{"formula": "BaAl2ZrO6", "sg": "I-42m", "xc": "SevenNet-l3i5 (machine-learned potential)", "cell volume per atom [Å3/atom]": 11.0}
{"formula": "KNi2PBr", "sg": "I4mm", "case": "at 3 GPa", "xc": "WC", "cell volume per atom [Å3/atom]": 18.1}
{"formula": "GaBP2", "sg": "P3m1", "xc": "PBE+D3", "cell volume per atom [Å3/atom]": 15.7}
{"formula": "CuAlF2Cl2", "sg": "P4mm, No. 99", "xc": "LDA", "cell volume per atom [Å3/atom]": 15.6}
{"formula": "Mg2PBr", "sg": "P-6m2, No. 187", "xc": "MACE-MPA-0+D3(BJ) (machine-learned potential)", "cell volume per atom [Å3/atom]": 23.7}
{"formula": "MgPb3", "sg": "Pm-3m, No. 221", "xc": "PBE", "cell volume per atom [Å3/atom]": 29.3}
{"formula": "NbN", "sg": "Fm-3m, No. 225", "experiment": "volume = 10.52 Å³/atom (diffraction)", "xc": "r2SCAN+SOC", "cell volume per atom [Å3/atom]": 10.7}
{"formula": "ordered W0.75Mo0.25O3", "sg": "I4mm, No. 107", "case": "+1.6% uniaxial deformation along [001]", "xc": "r2SCAN", "cell volume per atom [Å3/atom]": 14.2}
{"formula": "ordered WS1.5Se0.5", "sg": "Pmm2, No. 25", "xc": "r2SCAN+D3(BJ)", "cell volume per atom [Å3/atom]": 18.6}
{"formula": "Ta3Ga2", "sg": "P4/mbm", "case": "+2% biaxial strain in the (110) plane", "xc": "r2SCAN", "cell volume per atom [Å3/atom]": 16.9}
{"formula": "α-PbO2-type SnO2", "sg": "Pbcn", "case": "-0.75% uniaxial strain along [100]", "experiment": "unstrained SnO2 (P42/mnm): volume = 11.91 Å³/atom (diffraction)", "xc": "rigid-ion Morse (force field)", "cell volume per atom [Å3/atom]": 11.8}
{"formula": "CdZn5S6", "sg": "P3m1, No. 156", "case": "under biaxial strain of +3% in the (0001) plane", "xc": "PET-OMat-S (machine-learned potential)", "cell volume per atom [Å3/atom]": 22.0}
{"formula": "TiMo3S8", "sg": "P-6m2, No. 187", "xc": "rev-vdW-DF2", "cell volume per atom [Å3/atom]": 18.3}
{"formula": "ordered Ga0.5Al0.5As", "sg": "P3m1, No. 156", "case": "P3m1 chemical order, 33% hetero-pairs", "xc": "r2SCAN+D3(BJ)", "cell volume per atom [Å3/atom]": 22.6}
{"formula": "FeCoNi2", "sg": "Pmm2, No. 25", "case": "-0.5% uniaxial deformation along [001]", "xc": "PBE", "cell volume per atom [Å3/atom]": 11.1}
{"formula": "Ge7Si", "sg": "Cmm2", "xc": "Tersoff (force field)", "cell volume per atom [Å3/atom]": 22.3}
{"formula": "NaLaZr2O6", "sg": "I-42m, No. 121", "case": "under biaxial strain of -2% in the (001) plane", "xc": "PBE", "cell volume per atom [Å3/atom]": 13.4}
{"formula": "chalcopyrite CdSnAs2", "sg": "I-42d, No. 122", "xc": "PET-OMat-S (machine-learned potential)", "cell volume per atom [Å3/atom]": 29.6}
{"formula": "NbPtSi2", "sg": "Pmmm, No. 47", "xc": "PBEsol", "cell volume per atom [Å3/atom]": 14.4}
{"formula": "WMoS3Te", "sg": "Imm2", "xc": "MACE-MPA-0+D3(BJ) (machine-learned potential)", "cell volume per atom [Å3/atom]": 19.5}
{"formula": "TaPF", "sg": "Cmmm, No. 65", "xc": "PW91", "cell volume per atom [Å3/atom]": 16.5}
{"formula": "Li2Sr6SbAsO12", "sg": "R-3", "case": "-1.6% biaxial strain in the (11-20) plane", "xc": "PBEsol", "cell volume per atom [Å3/atom]": 13.1}
{"formula": "ordered Cd0.2Zn0.8Se", "sg": "I-4m2, No. 119", "case": "under biaxial strain of +2.4% in the (001) plane", "xc": "LDA", "cell volume per atom [Å3/atom]": 23.3}
{"formula": "ZrTi3Si3Ge", "sg": "Pm, No. 6", "case": "under biaxial strain of -2.4% in the (001) plane", "xc": "r2SCAN", "cell volume per atom [Å3/atom]": 15.4}